Calculated properties

With DFT-PBE, we obtain for FeNiB2 (Amm2) a lattice constant a of 2.995 Å, a lattice constant b of 2.914 Å, a lattice constant c of 7.348 Å, a density of 7.052 g/cm³, a mean distance to the nearest neighbour of 1.963 Å and a shortest distance from Fe to its first shell of neighbours of 2.116 Å.
With GW (G0W0 from PBE), we obtain for KNaSbNbO6 (F-43m) a calculated band gap of 3.81 eV.
With DFT-PBEsol, we obtain for MnI2 (C2/m) (+3.6% axial strain in the [010] direction) a calculated band gap of 1.31 eV. In the lab, MnI2 (P-3m1) shows a band gap of 4.4 eV (film, 1 layer, scanning tunnelling microscopy and spectroscopy).
With PET-OMat-S (machine-learned potential), we obtain for SnAs (Fm-3m) (constrained to the SnSb lattice) a longitudinal speed of sound in a polycrystal of 3.078 km/s, a transverse speed of sound in a polycrystal of 2.026 km/s and an elastic Debye temperature of 213.7 K.